First-principles data

According to r2SCAN, a (11$\bar{2}$0) slab of ordered InP$_{0.5}$Sb$_{0.5}$ (#156) (8.7 Å thick) has an E$_{vac}$ − E$_{VBM}$ of 5.2 eV.

According to r2SCAN, scandium indium gallium nitride (Sc$_4$InGa$_3$N$_8$) (#10) has a formation energy from the elements of -1.1 eV per atom.

According to r2SCAN, hafnium titanium zirconium oxide (HfTiZr$_2$O$_8$) (#21) has a computed electronic band gap of 3.4 eV.

According to PET-OMAD-S (machine-learned potential), intermetallic SrAg$_2$Hg (#63) has a V/N of 23 Å3/atom.

At the PET-OMAD-S (machine-learned potential) level, a (11$\bar{2}$0) slab of magnesium cadmium zinc sulfide (MgCdZn$_2$S$_4$) (#156) (5.9 Å thick) shows a specific surface energy of 0.5 J/m².

At the HSE06@PBE level, a 2D form of platinum zinc oxide (PtZnO$_2$) (#129) (number of layers: 3) shows a computed electronic band gap of 2.2 eV.

According to r2SCAN, a (010) slab of Al$_3$PAsSb (#8) (6.1 Å thick) has an electron affinity of 5.1 eV.

According to PBE, a (11$\bar{2}$0) slab of ordered Ta$_{0.5}$Nb$_{0.5}$C (#166) (7.8 Å thick) (remark: doubtful: it includes the strain energy of another functional's geometry) has a specific surface energy of 3.3 J/m².

At the PBEsol level, sodium tantalum niobium oxide (Na$_2$TaNbO$_6$) (#123) shows a G$_{VRH}$ of 112.3 GPa, an E$_{VRH}$ of 283.8 GPa, an elastic constant C$_{11}$ of 341.8 GPa, an elastic constant C$_{12}$ of 186.3 GPa, an elastic constant C$_{13}$ of 73.35 GPa and an elastic constant C$_{33}$ of 455.9 GPa.

According to r2SCAN+rVV10, Hf3Co2Si3 (Cmcm) has a formation energy from the elements of -0.8 eV per atom.

According to r2SCAN+rVV10, titanium cobalt nickel silicide (TiCoNiSi$_6$) (#107) has a D(E) averaged from about 0.2 eV below to about 0.2 eV above E$_F$ of 0.313 states/eV per atom.

According to LDA, I substituting for S in a sheet of HfS2 (1 in 24) (remark: doubtful) has a WF of 5.2 eV.

According to r2SCAN, the neutral Zr vacancy in a sheet of yttrium zirconium chloride (YZrCl$_2$) (periodic cell with 36 atoms) has a WF of 4.8 eV.

According to r2SCAN+rVV10, intermetallic SrPdPt$_4$ (#187) has a D(E) averaged from about 0.4 eV below to about 0.4 eV above E$_F$ of 0.623 states/eV per atom.

According to MACE-MPA-0 (machine-learned potential), zircon-type scandium arsenate (#141) has a G$_{VRH}$ of 64.28 GPa, an E$_{VRH}$ of 167.3 GPa, an elastic constant C$_{11}$ of 221.4 GPa, an elastic constant C$_{12}$ of 55.68 GPa, an elastic constant C$_{13}$ of 107.3 GPa and an elastic constant C$_{33}$ of 328.4 GPa.

At the PBEsol level, the neutral N vacancy (next to 1 In and 5 Sc) in ordered Sc$_{0.75}$In$_{0.25}$N (#65) (32-atom supercell, elemental reference states) shows a ΔE$_f$ of 3.1 eV.

According to r2SCAN, a (110) slab of manganese iron palladium silicide (MnFePdSi) (#216) (8.2 Å thick) (remark: doubtful: it includes the strain energy of another functional's geometry) has a specific surface energy of 1.7 J/m².

At the PBE level, a (010) slab of ordered NbAs$_{0.5}$P$_{0.5}$ (#44) (6.9 Å thick) shows a D(E) averaged from about 0.2 eV below to about 0.2 eV above E$_F$ of 0.600 states/eV per atom.

According to LDA, a (11$\bar{2}$0) slab of CuPt-ordered In$_{0.5}$Ga$_{0.5}$P (8.1 Å thick) (remark: doubtful: it includes the strain energy of another functional's geometry) has a specific surface energy of 0.8 J/m².

According to PBEsol, a (111) slab of intermetallic TaRu$_3$ (#221) (8.9 Å thick) has a specific surface energy of 2.6 J/m².

According to r2SCAN, a thin (110)-oriented layer of lithium zinc phosphide (LiZnP) (slab thickness of about 14 Å) has an electron affinity of 2.8 eV.

According to PBE, ordered CdS$_{0.75}$Se$_{0.25}$ (#156) has a V/N of 27 Å3/atom.

According to HSE06@PBE, cesium potassium tin chloride (CsKSnCl$_6$) (#216) has a computed electronic band gap of 3.9 eV.

As measured, K2Ga3 (I4/mmm) has a = 6.138, c = 14.815 Å (X-ray diffraction). At the LDA level, intermetallic K$_2$Ga$_3$ (#139) shows a lattice parameter a of 5.972 Å, a lattice parameter c of 14.19 Å, a D$_{calc}$ of 3.772 g/cc, a mean nearest-neighbor separation of 2.804 Å and an avg. NN distance (K) of 3.231 Å.

At the HSE03 level, the (010) surface of InAl3N4 (Cm) (8.0 Å film) shows a computed electronic band gap of 2.5 eV.

According to PET-OMat-S (machine-learned potential), a (010) slab of hafnium tin oxide (HfSnO$_4$) (#65) (3.4 Å thick) has a specific surface energy of 1.9 J/m².

At the PBEsol level, intermetallic Ti$_6$Ni$_7$Ga$_{16}$ (#225) shows a lattice parameter a of 11.74 Å.

At the PBEsol level, a (111) slab of intermetallic NaTh$_3$ (#221) (8.6 Å thick) shows a WF of 3.6 eV.

According to PBE, theta-Al$_2$Cu has a D(E) averaged from about 0.2 eV below to about 0.2 eV above E$_F$ of 0.348 states/eV per atom.

At the PBE level, the neutral Fe vacancy (next to 8 Fe) in intermetallic Fe$_6$PtNi (#123) (32-atom supercell, elemental reference states) shows a ΔE$_f$ of 1.6 eV.

At the r2SCAN level, scandium indium copper oxide (ScIn$_2$Cu$_3$O$_6$) (#12) (remark: doubtful) shows a harmonic mean of the directional hole effective masses of 2.937 m_0.

At the r2SCAN+D3(BJ) level, the neutral Se vacancy (site 2 of 7) in Hf$_3$Zr$_2$S$_3$Se$_7$ (#156) (45-atom supercell, elemental reference states) shows a ΔE$_f$ of 3.6 eV.